Calculated properties

monoclinic Cu3MgFe2O8 in C2/m / r2SCAN+U / net spin moment: 0.36 μB per atom
Ta7Fe6 in R-3m / r2SCAN / bulk modulus: 202 GPa
orthorhombic Ca3PtSb2 in Pnma / r2SCAN+rVV10 / bulk modulus: 50 GPa
rhombohedral Th3AsN3 in R3m / HSE06 / calculated smallest direct band-gap energy E_g,dir: 1.62 eV / calculated fundamental gap including spin–orbit effects: 1.42 eV
Ag2CdSiSe3S in Cm, Cd on Si's site / the study of a defect (r2SCAN+rVV10, against HSE06's band edges) / defect formation energy for a midgap Fermi level, minimized over the allowed atomic chemical potentials: 1.43 eV
tetragonal Nb5Te4 in I4/m / PBEsol / G-modulus: 49 GPa / Young's modulus E: 126 GPa
tetragonal Fe5Ga2Si in I4/mmm, neutral iron vacancy defect (VFe) / r2SCAN / vacancy-induced Δμ_tot: 2.25 Bohr magnetons
(10-11) rhombohedral In6Sn7 surface in R-3m / RPBE / E_vac − E_F: 3.77 eV
(10-10) trigonal MnFe4Ga surface in P3m1 / r2SCAN / specific surface energy: 2.00 J/m2
monoclinic Sc5O2 in C2/c / r2SCAN / ΔE_f: -1.79 eV atom⁻¹
monoclinic ordered Ga0.25Al0.75N in Pm, copper incorporated on the aluminum sublattice (CuAl) / r2SCAN, against HSE06's band edges / donor energy level below the bottom of the conduction band: 4.00 eV / acceptor ionization energy ΔE_A from the valence band edge: 1.90 eV / trap depth of the deepest defect level, relative to the nearest band edge: 1.90 eV / peak emission energy E_em of the defect: 2.53 eV / classical carrier capture barrier ΔE_b: 3.19 eV
Pd6Te in R-3m / r2SCAN+rVV10 / ΔE_f: -0.15 eV atom⁻¹
distorted infinite-layer CaFeO2 / HSE06 / net spin moment: 0.00 μB per atom
cubic In27AsP26 in F-43m / r2SCAN+rVV10 / ΔE_f: -0.35 eV atom⁻¹
trigonal CaAl2Si2 in P-3m1 / r2SCAN / volumetric mass density: 2.37 g/cc / E_hull (compound itself excluded from the hull): -69 meV atom⁻¹ / cohesive energy E_c: 4.08 eV atom⁻¹ / total density of states (TDOS) at E_F: 0.09 per eV per atom
CaAl2Se4 in Cccm, ion: Mn2+, site: Ca / r2SCAN+U, scaled to measurement / E_em(Mn²⁺) from r²SCAN+U: 2.109 eV
orthorhombic Ca2SnO4 in Pbca / r2SCAN / average volume per atom: 13.5 Å³/atom [lab value: Ca2SnO4 (Pbam): volume = 13.02 Å³/atom (diffraction)]
tetragonal YRu2Si2 in I4/mmm / r2SCAN / volumetric mass density: 6.97 g/cc / E_hull (compound itself excluded from the hull): -172 meV atom⁻¹ / cohesive energy E_c: 6.18 eV atom⁻¹ / total density of states (TDOS) at E_F: 0.42 per eV per atom
monoclinic AlAs3O6 in Cc / HSE06 / calculated smallest direct band-gap energy E_g,dir: 5.16 eV
(01-12) rhombohedral Ba3Pt8Tl surface in R3m / r2SCAN / specific surface energy: 1.01 J/m2
rhombohedral ordered Hg0.5Cd0.5 in R-3m / r2SCAN / ΔE_f: 0.00 eV atom⁻¹ [lab value: CdHg (β): formation enthalpy = -8.7 kJ/mol (298 K, from liquid Hg)]
RuSbS in P21/c / r2SCAN / electronic part of the relative permittivity at the r²SCAN level: 18.11
hexagonal LaPd6Si4 in P-6m2, elements: metals / LDA / lowest antisite pair formation energy: 1.31 eV
monoclinic ZrW2O8 in C2/c / r2SCAN / G-modulus: 44 GPa / Young's modulus E: 115 GPa
Zr14Al28C35N in R3, no spin / r2SCAN / ΔE_f: -0.50 eV atom⁻¹
Bi24PdSb7S48 in P1 / r2SCAN+rVV10 / average volume per atom: 26.0 Å³/atom
monoclinic YIrO4 in P21/c / r2SCAN / ΔE_f: -2.00 eV atom⁻¹
monoclinic Pb2TeO5 in C2/c / HSE06+D3 / calculated smallest direct band-gap energy E_g,dir: 3.72 eV / calculated fundamental gap including spin–orbit effects: 3.28 eV / volumetric mass density: 9.00 g/cc / E_hull (compound itself excluded from the hull): -30 meV atom⁻¹ [lab value: density = 8.806 g/cm³ (ottoite, calculated from X-ray cell)]
Ca2Ir in Fm-3m, (331) surface / r2SCAN / specific surface energy: 0.75 J/m2
tetragonal Ti5In3 in P4/mmm / r2SCAN / bulk modulus: 101 GPa
Bi16MnTi15O56 in P-1 / r2SCAN / volumetric mass density: 7.43 g/cc / E_hull (compound itself excluded from the hull): 38 meV atom⁻¹ / cohesive energy E_c: 5.41 eV atom⁻¹
tetragonal Nb4VSi3 in I4/mcm / r2SCAN (remark: the magnetic order is undecided) / net spin moment: 0.00 μB per atom